At the r²SCAN level, CaZnSi2N4 [I-4] shows a low-frequency dielectric constant of 12.0.

At the r2SCAN and r2SCAN+rVV10 level, cubic Cd3MgTe4 [P-43m, No. 215] shows a low-frequency dielectric constant of 9.5.

At the r²SCAN level, Bi2MgO4 [P42/mbc] shows a low-frequency dielectric constant of 12.7.

At the r2SCAN and HSE06 level, Au(BF4)F [P4/n] shows a low-frequency dielectric constant of 6.3.

At the r²SCAN level, LiBaZr2F11 [I4/m] shows a low-frequency dielectric constant of 10.4.

Experimentally, NdOCl (P4/nmm) has a static permittivity of 11.7 (nanostructure, along c). At the r²SCAN level, NdOCl [P4/nmm] shows a low-frequency dielectric constant of 13.6.

At the r²SCAN level, monoclinic SrCaO4 [C2, No. 5] shows a low-frequency dielectric constant of 8.4.

According to r²SCAN, tetragonal Mg2Ca2As2O [I4/mmm, No. 139] has a low-frequency dielectric constant of 18.2.

According to r²SCAN, monoclinic BiGa2AlB4O12 [C2, No. 5] has a low-frequency dielectric constant of 13.0.

According to r2SCAN and r2SCAN+rVV10, MgBeTe2 [P-4m2] has a low-frequency dielectric constant of 8.2.

According to r²SCAN, orthorhombic Er2SiO4Se [Pbcm, No. 57] has a low-frequency dielectric constant of 18.6.

At the r²SCAN level, orthorhombic LiH2PO3 [Pna21, No. 33] shows a low-frequency dielectric constant of 4.7.